Simulation summary

Calculations on Al7P3AsSb3 (space group R3m) with PET-MAD-S 1.6+D3(BJ) (machine-learned potential) yield an elastic constant C44 of 33.11 GPa, a Poisson's ratio (Hill average) of 0.270, a Vickers hardness (empirical estimate) of 5.415 GPa, a longitudinal speed of sound in a polycrystal of 5.660 km/s, a transverse speed of sound in a polycrystal of 3.179 km/s and an elastic Debye temperature of 364.4 K. Calculations on zinc-blende mercury telluride (biaxially strained by -4.5% in the (001) plane, cell otherwise fixed) with Stillinger-Weber (force field) (remark: without LO-TO splitting) yield a highest zone-center phonon frequency of 186 cm-1. Measurements on HgTe (zinc blende, F-43m) find a highest zone-centre phonon of 116 cm⁻¹ (film, 1.5 K, resonant Raman scattering). With MACE-MPA-0 (machine-learned potential), we obtain for Cu4SSeTe2 (space group P3m1) a formation energy of -0.09 eV/atom. Calculations on Mg2Al2S2Se3 (space group P-3m1) (uniaxial strain ε = -4.5% along [1-100]) with PET-OMAD-S+D3(BJ) (machine-learned potential) yield an energy relative to the unstrained cell of 9.965 meV/atom and a uniaxial stress, positive in tension of -3.384 GPa. Calculations on MgCd2S2Se (space group Imm2) with DFT-PBEsol yield a volume of 25.1 Å³/atom. Calculations on Mg2CdZnO4 (space group R3m) with DFT-PBEsol yield a hole mass (harmonic mean over directions) of 1.122 m_e, a shear modulus (Hill average) of 77.41 GPa, a Young's modulus (Hill average) of 199.9 GPa, an elastic constant C11 of 266.6 GPa and an elastic constant C12 of 104.5 GPa. Calculations on YCuSn (space group P63mc) with hybrid DFT (HSE06) yield a volume of 21.6 Å³/atom. Calculations on MgO (space group Fm-3m) (+3% shear strain between [001] and [110]) with DFT (LDA) yield a static dielectric constant of 9.4. In the lab, unstrained MgO (Fm-3m) shows a static permittivity of 9.83 (low frequency). Calculations on Ti8Mo2NiPt (space group I4/mmm) (+0.75% (100) biaxial strain) with PET-OMAD-S (machine-learned potential) yield an energy relative to the unstrained cell of 0.950 meV/atom and a mean in-plane stress, positive in tension of 1.321 GPa. Calculations on TaWV2C4 (space group P3m1) with DFT-PBEsol (remark: doubtful) yield a phonon-limited resistivity at 300 K of 72.0 μΩ cm. Calculations on Y3HfCu2 (space group P4/mmm) with DFT-PBEsol (remark: without LO-TO splitting) yield a highest zone-center phonon frequency of 158 cm-1. Calculations on Ru4AlGe3 (space group Im-3m) with PET-OMAD-S (machine-learned potential) yield a formation energy of -0.44 eV/atom. With HISS+SOC, we obtain for HfTiV4 (space group F-43m) a density of states within about 0.2 eV of the Fermi level of 1.648 states/eV per atom. With DFT (r2SCAN), we obtain for NaLuAs2O7 (space group C2) a mean distance from the Lu site to its 6 nearest neighbours of 2.198 Å. With PET-OMat-S (machine-learned potential), we obtain for InGeGaTe3 (space group I4mm) (-1% biaxial strain in the (100) plane) (remark: without LO-TO splitting) a highest zone-center phonon frequency of 145 cm-1. Calculations on In2Ga3N5 (space group I-4m2) with DFT (LDA) yield a calculated smallest direct gap of 0.612 eV. Experiment gives In2Ga3N5 (alloy, P63mc) a band gap of 2.05 eV (film, optical transmission). Calculations on SrTaNO2 (space group P4mm) with DFT (r2SCAN) yield a mean electron effective mass of 0.51 m_e. Calculations on PdPt2Bi2 (space group R-3m) (+2% (0001) biaxial strain) with hybrid DFT (HSE06) (remark: without LO-TO splitting) yield a highest zone-center phonon frequency of 168 cm-1. With DFT-PBEsol, we obtain for TiCrRu6 (space group P4/mmm) a formation energy of -0.05 eV/atom. With M06-SX, we obtain for Al2PAsO8 (space group Cmmm) (with the lattice vectors of Al2PSbO8) a calculated band gap of 3.54 eV. With DFT-PBEsol, we obtain for Cd4Zn3S6Se (space group R3m) (pressure: 4 GPa) (remark: without LO-TO splitting) a highest zone-center phonon frequency of 356 cm-1. With SevenNet-l3i5 (machine-learned potential), we obtain for CdGaSbSe (space group R3m) (remark: without LO-TO splitting) a highest zone-center phonon frequency of 195 cm-1. With Stillinger-Weber (force field), we obtain for HgZnSSe (space group R3m) (-1.5% (0001) biaxial strain) (remark: without LO-TO splitting) a highest zone-center phonon frequency of 432 cm-1. Calculations on CuGa3As2Te2 (space group P-4m2) with SevenNet-l3i5 (machine-learned potential) (remark: without LO-TO splitting) yield a highest zone-center phonon frequency of 230 cm-1. With MACE-MPA-0 (machine-learned potential), we obtain for SrB2SiS6 (space group P1) a bulk modulus of 49 GPa. Calculations on Y3Sc2AlN6 (space group P4/mmm) with DFT (LDA) (remark: doubtful: it includes the strain energy of another functional's geometry) yield a formation energy of -1.94 eV/atom. With HSE06+D3(BJ), we obtain for InGaBi2S2 (space group Cm) (+1.12% shear strain between [001] and [010]) a lowest optical phonon at the zone centre (negative if imaginary) of 48.00 cm⁻¹. With hybrid DFT (HSE06), we obtain for InGa5P5Sb (space group P3m1) (+1.2% (0001) biaxial strain) a calculated band gap of 0.42 eV. Calculations on Na3TeO3F3 (space group R3) with DFT (r2SCAN) yield a calculated band gap of 3.36 eV. With HSE06+D3, we obtain for beta-gallium(II) sulfide (+2.4% shear deformation between [1-100] and [0001]) a mean distance to the nearest neighbour of 2.327 Å, a shortest distance from Ga to its first shell of neighbours of 2.327 Å and a longest distance from Ga to its first shell of neighbours of 2.455 Å. Calculations on Sr2MgP2 (space group Cmc21) with PET-MAD-S 1.6 (machine-learned potential) yield a lowest optical phonon at the zone centre (negative if imaginary) of 85.99 cm⁻¹, a mean lattice thermal conductivity at 300 K of 2.936 W/(m K) and a mean lattice thermal conductivity at 300 K with a single isotope of each element of 2.964 W/(m K). Calculations on NaBaLaWO6 (space group F-43m) with BLYP yield a volume of 16.5 Å³/atom.